DFT results

| compound | space group | case | theory | remark | result | lab value |
|---|---|---|---|---|---|---|
| Co2NiSi6 | P-3m1 | - | GGA-PBEsol | - | density of electronic states g(E) within roughly 0.2 eV on either side of the Fermi level 0.236 states/eV per atom | - |
| InB7N8 | Cmm2 | external pressure of 4 GPa | GFN1-xTB (tight binding) | doubtful | mh* (harmonic average over directions) 0.787 m₀ | - |
| Zr2Sn3Se10 | C2/m | +3% biaxial strain in the (100) plane | r2SCAN+rVV10 | - | cell volume per atom 27.5 Å³ per atom | - |
| 2H-SiGe | - | - | GGA-PBE | - | cell volume per atom 22.1 Å³ per atom | - |
| RuCoNiGe6 | Imm2 | - | PET-OMat-S (machine-learned potential) | - | minimum optical phonon frequency ω_min at the Γ point (imaginary modes negative) 82.47 1/cm | - |
| zinc silicon nitride (ZnSiN2) | Pna21 | in the ZnGeN2 lattice | PBE0@PBE | - | calculated direct band gap 5.099 eV | - |
| Pd2InGe | Pmn21 | - | r²SCAN | - | E_f -0.48 eV atom⁻¹ | - |
| Al4PAs2Sb | P3m1 | - | revPBE+SOC | - | calculated direct band gap 0.382 eV | - |
| cubic cobalt hexafluorozirconate | - | - | HSE | - | calculated energy band gap 0.00 eV | - |
| Ge3Si5 | P3m1 | - | r²SCAN | - | calculated energy band gap 0.52 eV | - |
| LuSi2NbO8 | I-4m2 | - | MACE-MPA-0+D3(BJ) (machine-learned potential) | - | cell volume per atom 11.0 Å³ per atom | - |
| cubic niobium carbide | - | biaxially strained by -1.6% in the (001) plane | MEAM (force field) | - | minimum optical phonon frequency ω_min at the Γ point (imaginary modes negative) 495.2 1/cm | - |
| Ba2SrZr3O9 | Cmmm | - | GGA-PBEsol | - | E_f -3.38 eV atom⁻¹ | - |
| ZrNiAl-type YPdAl | - | biaxially strained by -2% in the (11-20) plane | GGA-PBE | - | calculated energy band gap 0.00 eV | - |
| Li2Pt7Pd7 | Cm | +1.6% biaxial strain in the (010) plane, other dimensions held | GGA-PBE | - | density of electronic states g(E) within roughly 0.4 eV on either side of the Fermi level 1.124 states/eV per atom; energy relative to the unstrained structure 8.488 meV atom⁻¹; average of the two in-plane principal stresses (tension taken as positive) 6.067 GPa | - |
| Al2AsSb | P-4m2 | - | GGA-PBEsol | - | cell parameter a 4.184 Å; unit-cell edge length c 5.918 Å; density ρ 4.018 g/cm3; average nearest-neighbour interatomic distance 2.532 Å; shortest bond length from Sb to its first coordination sphere 2.628 Å; maximum first-shell Sb–neighbour separation r_max 2.628 Å | - |
| cesium manganese iodide (CsMnI3) | P63/mmc | biaxially strained by -1.2% in the (0001) plane | CHGNet 0.3.0 (machine-learned potential) | - | energy relative to the unstrained structure 0.695 meV atom⁻¹; average of the two in-plane principal stresses (tension taken as positive) -0.215 GPa | - |
| alpha-mercury sulfide | - | (10-10) in-plane biaxial strain of -2.25%, no out-of-plane cell relaxation | PBE+D3(BJ) | without LO-TO splitting | top zone-centre optical mode 320 1/cm | unstrained HgS (P3121): highest zone-centre phonon = 342 cm⁻¹ (Raman and infrared spectroscopy) |
| vanadium dioxide(B) | - | sheared by +3.6% between the [010] and [001] axes | GGA-PBE | - | total magnetic moment per atom 0.33 μ_B/atom | - |
| W3MoSe8 | Pmm2 | +1.6% uniaxial strain along [100] | GFN1-xTB (tight binding) | - | calculated energy band gap 1.19 eV | - |
| copper(II) sulfide (CuS) | P42/mmc | external pressure of 10 GPa | DFT-LDA | - | density of electronic states g(E) within roughly 0.2 eV on either side of the Fermi level 0.337 states/eV per atom; mean magnitude of the group velocity on the Fermi surface 7.063 10⁵ m/s | - |
| Mg2Zn2SeTe3 | Pm | +1% biaxial strain in the (001) plane | PBE+D3 | - | mh* (harmonic average over directions) 0.271 m₀ | - |
| magnesium silicon nitride (MgSiN2) | R3m | biaxially strained by -1.5% in the (0001) plane | rSCAN | - | energy relative to the unstrained structure 6.743 meV atom⁻¹; average of the two in-plane principal stresses (tension taken as positive) -6.787 GPa | - |
| AsSb3Se2Te4 | R3m | - | PBE+D3(BJ) | - | cell volume per atom 28.4 Å³ per atom | - |